Q: What does LAK give for HfZrCl8 [P2] (+3% biaxial strain in the (001) plane)?
A: The calculated energy band gap is 4.1 eV.

Q: What does PBE+D2 give for Ni1 P1 Te3 [C2/m]?
A: The DOS within ~0.2 eV of EF is 0.644 states/eV per atom.

Task: estimate the LDA result for Al1 B3 N4 [Pmm2].
Answer: volume per atom 10 Å³/atom

Task: estimate the PBEsol result for Al1 Au1 O6 Ti2 [Pmm2] (at 10 GPa).
Answer: density 6.470 g/cm³, nearest-neighbor distance averaged over all atoms 1.850 angstrom, shortest bond length from Al to its first coordination sphere 1.731 angstrom and volumetric strain -21.32 %

Q: What does PBEsol give for S1 Se1 Sn2 [Pmm2] (-1.5% uniaxial strain along [010])?
A: The E_strained − E_unstrained is 2.708 meV per atom and the tension-positive uniaxial stress is -2.314 GPa.

Q: What does r²SCAN give for C1 N1 Zr2 [P4/mmm] (+2.25% uniaxial strain along [100]) (remark: without LO-TO splitting)?
A: The highest-frequency Γ mode without LO–TO splitting is 517 cm^-1.

Q: What does MACE-MPA-0 (machine-learned potential) give for Ba3 P2 Te1 Zn1 [P4/mmm]?
A: The elastic modulus C44 is 10.75 GPa.

Q: What does PBEsol give for C2 Co2 La1 [I4/mmm]?
A: The DOS within ~0.2 eV of EF is 0.488 states/eV per atom.

Task: estimate the r²SCAN result for Br1 F1 Mg1 [P63/mmc] (-1.2% uniaxial strain along [1-100]).
Answer: a 4.592 angstrom, lattice parameter c 7.445 angstrom, density 2.974 g/cm³, nearest-neighbor distance averaged over all atoms 2.125 angstrom, shortest bond length from Mg to its first coordination sphere 1.862 angstrom and longest Mg bond length in the first coordination shell 1.862 angstrom

Task: estimate the PBEsol result for Al2 Co1 Ni1 [Cmmm] (+0.5% biaxial strain in the (001) plane).
Answer: a 5.731 angstrom, cell length b 11.54 angstrom, lattice parameter c 2.797 angstrom, density 6.164 g/cm³, nearest-neighbor distance averaged over all atoms 2.461 angstrom and shortest bond length from Al to its first coordination sphere 2.456 angstrom

Task: estimate the r²SCAN result for Mo1 N3 W2 [Imm2] (+2.4% biaxial strain in the (001) plane).
Answer: longest W bond length in the first coordination shell 2.262 angstrom and perpendicular strain ε⊥ along the (001) normal -1.606 %

Q: What does r²SCAN give for TlAlSb2 [P-4m2]?
A: The bulk modulus K is 44 GPa.

Q: What does LDA give for SbB5N6 [R32] (remark: doubtful: it includes the strain energy of another functional's geometry)?
A: The E_f is -0.7 eV per atom.

Q: What does PBE give for Si1 Ti1 [Cmmm] (-0.5% biaxial strain in the (010) plane)?
A: The lowest zone-center optical phonon frequency (negative if imaginary) is 113.7 cm^-1.

Task: estimate the PBE+SOC result for F4 K1 Sc1 [I-4m2] (remark: doubtful: it includes the strain energy of another functional's geometry).
Answer: E_f -3.6 eV per atom

Task: estimate the PBE result for Li3 P1 S2 Se2 [Fmm2] (-1.5% uniaxial strain along [001]).
Answer: longest P bond length in the first coordination shell 2.229 angstrom and mean ε_trans 0.314 %

Task: estimate the r²SCAN result for YSc2InN4 [C2/m] (remark: doubtful: it includes the strain energy of another functional's geometry).
Answer: E_f -1.6 eV per atom

Task: estimate the PBEsol result for wolframite-type ScTaO4 (-0.8% biaxial strain in the (100) plane).
Answer: calculated Eg (direct) 4.156 eV

Q: What does PBE+D3(BJ) give for Hf3ZrS8 [C2/m] (+1% uniaxial strain along [001])?
A: The volume per atom is 22 Å³/atom.

Q: What does PBEsol give for C1 Ge1 Sn1 V1 [P3m1] (on the lattice of GeSiCSn)?
A: The DOS within ~0.2 eV of EF is 0.697 states/eV per atom, the spin polarization around the Fermi energy is 31.66 % and the maximum atom-resolved spin moment is 0.675 μB.

Q: What does PBEsol give for LaB6 [Pm-3m]?
A: The volume per atom is 10 Å³/atom.
Experimentally, it has a volume of 10.26 Å³/atom (diffraction).

Task: estimate the PBE+SOC result for a free-standing 2D crystal of O1 Tl2 (-3% biaxial strain in its plane).
Answer: E_strained − E_unstrained 9.249 meV per atom and mean in-plane 2D stress (positive = tensile) -1.402 N/m

Task: estimate the PBEsol result for As2 Au2 Li1 [I4/mmm] (on the lattice of LiAu2P2).
Answer: DOS within ~0.2 eV of EF 0.206 states/eV per atom

Task: estimate the HSE06@PBE result for Ga3 In1 Te4 [P3m1].
Answer: calculated Eg (direct) 1.023 eV